| formula | symmetry | system | method | average volume per atom [Å³ per atom] | experiment |
|---|---|---|---|---|---|
| V0.762Ti0.238Te2 | C2/m | configurationally random alloy | r2SCAN+rVV10 | 26 | - |
| ScHf2Fe3 | P4/mmm | - | r²SCAN | 15 | - |
| CuTe2Cl | P21/c | - | r2SCAN+rVV10 | 27 | volume = 27.39 Å³/atom (diffraction) |
| CdI2-type nickel dioxide | - | - | r2SCAN+U+rVV10 | 10 | - |
| BiFe0.25Al0.75O3 | R3c | random alloy | r2SCAN+U | 12 | - |
| Co0.233Rh0.767Al | Pm-3m | configurationally random alloy | r²SCAN | 13 | - |
| Hf0.1Zr0.9O2 | Pbca | configurationally random alloy | r²SCAN | 11 | - |
| Y0.5Bi0.5F3 | Pnma | configurationally random alloy | r²SCAN | 13 | - |
| Ba2MgGe2O7 | P-421m | - | r²SCAN | 16 | - |
| Ba4Nb1.75Ta0.25O9 | P63/m | random alloy | r²SCAN | 18 | - |
| GdTi0.75Ga0.25O3 | Pnma | configurationally random alloy | r2SCAN+U | 12 | - |
| pyrochlore calcium pyrotantalate | - | - | r²SCAN | 13 | volume = 12.67 Å³/atom (diffraction) |
| Ir0.254Al0.746 | Fm-3m | configurationally random alloy | r²SCAN | 15 | - |
| PtCu0.75Fe2.25 | Pm-3m | configurationally random alloy | r²SCAN | 13 | - |
| ScHf6N8 | Fm-3m | - | r²SCAN | 12 | - |
| Bi2Ge3Te6 | R3m | - | r2SCAN+rVV10 | 31 | volume = 28.37 Å³/atom (diffraction) |
| GeS0.104Se0.896 | Pnma | random alloy | r2SCAN+rVV10 | 23 | - |
| Sr0.5Y0.5PtSn | Pnma | configurationally random alloy | r²SCAN | 23 | - |
| Y0.738La0.262OF | P4/nmm | configurationally random alloy | r²SCAN | 14 | - |
| IrI2Cl | C2/m | - | r2SCAN+rVV10 | 30 | - |
| Rh2Se3 | Pbcn | - | r²SCAN | 18 | - |
| Ba3Sr2Au4Zn2 | P-3m1 | - | r2SCAN+rVV10 | 33 | - |
| V2Te3 | C2/m | - | r2SCAN+rVV10 | 26 | - |
| VTeS | R-3m | - | r2SCAN+rVV10 | 22 | - |